{"compound": "SnBr2 (stannous bromide)", "space_group": "P6_3/m", "system": "(10-11) surface, 8.1 Å thick layer", "method": "PET-OMAD-S (machine-learned potential)", "surface energy γ [J/m^2]": 0.1}
{"compound": "MoNi3Pt4W", "space_group": "Cm", "method": "HSE06", "calculated band gap [eV]": 0.0}
{"compound": "Fe4RuZr5", "space_group": "P4/mmm", "system": "(110) surface, 4.5 Å thick layer", "method": "HSE06", "calculated band gap [eV]": 0.0}
{"compound": "Mn3O6W", "space_group": "R-3", "method": "TASK", "remark": "not the ground state", "calculated maximum gap around the Fermi energy [eV]": 1.669, "calculated E_gap (HOMO-LUMO) [eV]": 1.669}
{"compound": "GeHfSiTi", "space_group": "P2_1/m", "system": "(010) surface, 3.7 Å thick layer", "method": "r²SCAN", "surface energy γ [J/m^2]": 1.8}
{"compound": "RbK2Cu3As2", "space_group": "R-3m", "system": "neutral Rb vacancy, 32-atom cell", "method": "r²SCAN", "avg. 1NN radial relaxation around the defect (+ outward, − inward) [Å]": -0.006, "maximum host-atom displacement Δr_max [Å]": 0.247}
{"compound": "ordered Ge0.5Si6.5C", "space_group": "Cm", "system": "Vac_Si (q = 0) (site 4 of 10), supercell size: 32 atoms", "method": "PBEsol", "remark": "doubtful: a label or description may not fit the structure that was computed", "electronic density of states near the Fermi level (within about 0.4 eV) [states/eV per atom]": 0.170}
{"compound": "F6FrRu", "space_group": "R-3m", "system": "(11-20) surface, 4.1 Å thick layer", "method": "HSE06", "magnetic moment [μB/atom]": 0.4}
{"compound": "CsS3Sn", "system": "slab model of the (110) surface, t ≈ 7 Å, outermost S atoms replaced with Te", "method": "HISS", "calculated smallest direct gap [eV]": 2.870}
{"compound": "As4GaIn4P", "space_group": "Cm", "system": "(010) surface, 4.2 Å thick layer", "method": "r²SCAN", "IP [eV]": 5.4}
{"compound": "Ta3Al2", "space_group": "P4/mbm", "method": "PBEsol", "compression modulus [GPa]": 185}
{"compound": "NaP2S6Sc", "space_group": "Fdd2", "method": "HSE06", "calculated maximum gap around the Fermi energy [eV]": 3.760, "calculated E_gap (HOMO-LUMO) [eV]": 3.760}
{"compound": "Ba3Cu2Si4", "space_group": "C2/m", "system": "(001) surface, 8.7 Å thick layer", "method": "HSE06", "electronic density of states near the Fermi level (within about 0.2 eV) [states/eV per atom]": 0.606}
{"compound": "RbGaBiH", "space_group": "P3m1", "system": "Sn substituting for Bi, 1 in 9", "method": "r2SCAN+rVV10", "remark": "doubtful", "substitutional energy [eV]": 0.8}
{"compound": "Mg2Ag4SnGeSe8", "space_group": "C2", "method": "r2SCAN-L", "onset of the high-absorption region (α ≥ 10/μm) [eV]": 1.744, "reflectivity R(λ = 589 nm) [%]": 27.30, "n(589 nm)": 2.650, "extinction coefficient at 589 nm": 1.122, "n(193 nm)": 2.071, "extinction coefficient at 193 nm": 1.795}
{"compound": "CoCrS2Br2", "space_group": "P21/m", "system": "sheet, 1 layer", "method": "rev-vdW-DF2", "magnetic moment [μB/atom]": 0.5}
{"compound": "Au3KSn3", "space_group": "Pmmn", "system": "(100) surface, 9.3 Å thick layer", "method": "HSE12s", "remark": "doubtful: it includes the strain energy of another functional's geometry", "surface energy γ [J/m^2]": 0.5}
{"compound": "GeSc2Te", "space_group": "R3m", "system": "(11-20) surface, 5.9 Å thick layer", "method": "HSE06", "remark": "doubtful", "calculated smallest direct gap [eV]": 0.486}
{"compound": "Te3TiZr", "space_group": "P2_1/m", "method": "PBEsol", "atomic volume [A^3/atom]": 25}
{"compound": "C3Hf2Nb", "space_group": "I4/mmm", "system": "(001) surface, 6.8 Å thick layer", "method": "MVS", "electronic density of states near the Fermi level (within about 0.2 eV) [states/eV per atom]": 0.227}
{"compound": "ZrPd2O6", "space_group": "P-31m", "system": "Ir substituting for Pd, 1 in 6", "method": "r²SCAN", "total spin moment per cell [μB]": 1, "largest local spin magnetic moment μ_spin [μB]": 0.523}
{"compound": "AlMgNY2", "space_group": "P4/mmm", "system": "Y_Al (q = 0), 30-atom supercell, referenced to the pure elements", "method": "r²SCAN", "formation energy E_f [eV]": 4.2}
{"compound": "Ba2HgSbBi", "space_group": "Cmc21", "system": "(100) surface, 4.9 Å film", "method": "PBEsol", "calculated band gap [eV]": 1.0}
{"compound": "O6RbScSe2", "space_group": "P6_3mc", "system": "Vac_O (q = 0) (3-fold site), supercell size: 40 atoms", "expt.": "undoped O6RbScSe2 (P63mc): optical gap 4.9 eV (298 K, UV-vis diffuse reflectance)", "method": "PBEsol", "calculated maximum gap around the Fermi energy [eV]": 2.114, "calculated E_gap (HOMO-LUMO) [eV]": 2.114}